Calculations on Ga₃SbBi₂ (space group P3m1) with PBE (remark: doubtful) yield a density of states within about 0.2 eV of the Fermi level of 0.080 states/eV per atom.

With r2SCAN, we obtain for double perovskite Ca₂TiSiO₆ ((001)-plane biaxial strain: +4.5%, cell clamped out of plane) a mean distance to the nearest neighbour of 2.004 Å, a shortest distance from O to its first shell of neighbours of 1.771 Å and a longest distance from O to its first shell of neighbours of 2.017 Å.

Experiment gives GaP (zincblende, F-43m) a density of 4.129 g/cm³. Calculations on NaCl-type GaP with PBE yield a density of 4.876 g/cm³, a mean distance to the nearest neighbour of 2.579 Å, a lattice constant a of 5.157 Å and a shortest distance from Ga to another atom of 2.579 Å.

With PBE, we obtain for NiAs-type NiTe (space group P63/mmc) (-1.5% biaxial strain in the (0001) plane, other dimensions held) a density of states within about 0.2 eV of the Fermi level of 0.579 states/eV per atom.

With SevenNet-l3i5 (machine-learned potential), we obtain for CoAgCu₂Al₆ (space group P3m1) an elastic constant C44 of 33.31 GPa, a Poisson's ratio (Hill average) of 0.355, a longitudinal speed of sound in a polycrystal of 5.551 km/s, a transverse speed of sound in a polycrystal of 2.633 km/s and an elastic Debye temperature of 354.5 K.

When BaTiO3 (P4mm) is measured, a = 3.994 Å (perovskite) and the density is 6.02 g/cm³ (tetragonal, calculated from crystal structure). With PBE, we obtain for tetragonal BaTiO3 (space group P4mm) a lattice constant a of 3.996 Å, a lattice constant c of 4.227 Å, a density of 5.736 g/cm³ and a mean distance to the nearest neighbour of 2.093 Å.

With AM05, we obtain for Ir₂PtNiSi₄ (space group Pm) ((100) plane strained biaxially by -1%) a density of states within about 0.2 eV of the Fermi level of 0.242 states/eV per atom, an energy relative to the unstrained cell of 3.424 meV/atom and a mean in-plane stress, positive in tension of -3.955 GPa.

When unstrained AlN (zinc blende, F-43m) is measured, the band gap is 5.34 eV (indirect). With PBE+D4, we obtain for zincblende AlN (uniaxially strained by +1.5% along [111]) a calculated band gap of 3.26 eV.

Calculations on Sr₂GaVO₆ (space group P4/mmm) with PW91 yield a density of states within about 0.2 eV of the Fermi level of 0.085 states/eV per atom.

With PBEsol, we obtain for LaZn₂ (space group Imma) a density of states within about 0.2 eV of the Fermi level of 0.803 states/eV per atom.

With revPBE+D3(BJ), we obtain for AgAuO (space group P4/mmm) (at 2.5 GPa) a volume of 15.5 Å³/atom.

With r2SCAN, we obtain for ordered GeS₀.₅Se₀.₅ (space group Pmn2₁) (remark: doubtful: it includes the strain energy of another functional's geometry) a formation energy of -0.23 eV/atom.

With PBEsol, we obtain for LuScTa₂O₈ (space group P2) a volume of 11.9 Å³/atom.

Calculations on HfV₄N₅ (space group Immm) (using the HfTi₄N₅ cell parameters) with PBEsol yield a density of states within about 0.2 eV of the Fermi level of 0.729 states/eV per atom.

In experiments on YIn3 (Pm-3m), the volume is 24.33 Å³/atom (diffraction). Calculations on AuCu3-type YIn₃ (space group Pm-3m) with PET-OMAD-S (machine-learned potential) yield a volume of 23.8 Å³/atom.

Calculations on CuZn₂O₃ (space group C2) with PBEsol yield a formation energy of -1.10 eV/atom.

With PBEsol, we obtain for Pd₆GeSi₂ (space group P-6) (at 9 GPa) a lattice constant a of 6.488 Å, a lattice constant c of 3.361 Å, a density of 10.40 g/cm³, a mean distance to the nearest neighbour of 2.449 Å, a shortest distance from Ge to its first shell of neighbours of 2.417 Å and a longest distance from Ge to its first shell of neighbours of 2.681 Å.

Calculations on SnSi₆C₇ (space group R3m) (uniaxial ε_[0001] = +2.4%, ε⊥ = 0) with PBE yield a calculated band gap of 0.42 eV.

With LDA, we obtain for WZrS₂Se₂ (space group P3m1) (remark: doubtful) a density of states within about 0.2 eV of the Fermi level of 0.199 states/eV per atom.

With AM05, we obtain for CaCu5-type SrCu5 (space group P6/mmm) (+4.5% biaxial strain in the (0001) plane, other dimensions held) a density of states within about 0.2 eV of the Fermi level of 0.442 states/eV per atom, an energy relative to the unstrained cell of 32.61 meV/atom and a mean in-plane stress, positive in tension of 7.021 GPa.

With PBE, we obtain for YInGa₂O₆ (space group Cm) (uniaxially strained by -1.2% along [100]) an energy relative to the unstrained cell of 0.735 meV/atom and a uniaxial stress, positive in tension of -1.368 GPa.

Calculations on LaVO₂S (space group P4/mmm) (at 4 GPa) with PBEsol yield a lattice constant a of 3.883 Å, a lattice constant c of 4.533 Å, a density of 6.169 g/cm³, a mean distance to the nearest neighbour of 2.167 Å, a shortest distance from V to its first shell of neighbours of 1.941 Å and a longest distance from V to its first shell of neighbours of 1.941 Å.

Calculations on ceria (CeO₂) (space group Fm-3m) ((111)-plane biaxial strain: +2%, cell clamped out of plane) with LDA (remark: doubtful) yield a hole mass (harmonic mean over directions) of 1.413 m_e.

Calculations on Pb3HfTi2O9 (space group P4/mmm) with PBEsol yield a hole mass (harmonic mean over directions) of 0.417 m_e.

Calculations on SrSnS₃ (space group Amm2) with PBE yield a volume of 25.5 Å³/atom.

With PBEsol, we obtain for ordered Sc₀.₂₅Ga₀.₅Al₀.₂₅N (space group Pm) a hole mass (harmonic mean over directions) of 1.380 m_e.

With PBE, we obtain for Ga5P3As2 (space group R3m) a mean electron effective mass of 0.06 m_e.

With PBEsol, we obtain for In₂GaP₃ (space group P3m1) a volume of 23.6 Å³/atom.

With r²SCAN0, we obtain for ordered ScGa₀.₅Al₀.₅O₃ (space group P-6m2) a calculated band gap of 6.19 eV.

With SCAN, we obtain for La₂ScV (space group Pmm2) a density of states within about 0.2 eV of the Fermi level of 0.970 states/eV per atom, a mean Fermi velocity of 3.004 10⁵ m/s, a spin polarisation near the Fermi level of -22.90 % and a largest spin moment on one atom of 2.515 μB.

With r2SCAN, we obtain for YLuAl₂O₆ (space group I-42m) a mean electron effective mass of 0.67 m_e.

Experiment gives unstrained NbN (P63/mmc) a volume of 10.55 Å³/atom (diffraction). Calculations on delta′-NbN (space group P63/mmc) (+1% biaxial strain in the (0001) plane) with r2SCAN yield a volume of 10.8 Å³/atom.